{"compound": "ZnAuCsSe2", "space_group": "Cmme", "method": "r²SCAN+D4", "remark": "doubtful: it includes the strain energy of another functional's geometry", "formation energy from the elements [eV/atom]": -0.86}
{"compound": "Hf2ZrTiO8", "space_group": "Cmm2", "system": "-2.4% biaxial strain in the (001) plane", "method": "DFT (PBEsol)", "total energy per atom referenced to zero strain [meV per atom]": 16.27, "mean in-plane stress σ_∥ (positive = tensile) [GPa]": -9.291}
{"compound": "TiNiCuIn", "space_group": "F-43m", "method": "LAK", "electronic density of states near the Fermi level (within about 0.2 eV) [states/eV per atom]": 0.491, "average band velocity magnitude at E_F [10⁵ m/s]": 3.275}
{"compound": "Zn5MgSe4Te2", "space_group": "P31m", "method": "optB88-vdW", "remark": "doubtful: it includes the strain energy of another functional's geometry", "formation energy from the elements [eV/atom]": -0.68}
{"compound": "BiAgFr2Br2Cl4", "space_group": "I4/mmm", "method": "DFT (PBEsol)", "mean atomic volume [Å³/atom]": 32.3}
{"compound": "ZrRuNiZn", "space_group": "F-43m", "method": "HSE06 hybrid DFT", "lowest optical phonon frequency at Γ (imaginary shown as negative) [cm-1]": 187.1}
{"compound": "α-BeSO4", "system": "under 3 GPa", "method": "DFT (PBEsol)", "mean atomic volume [Å³/atom]": 10.9, "experiment": "BeSO4 (I-4) at ambient pressure: volume = 11.59 Å³/atom (diffraction)"}
{"compound": "Rh3ZrY2", "space_group": "P-3m1", "method": "N12", "computed VBM–CBM gap [eV]": 0.00}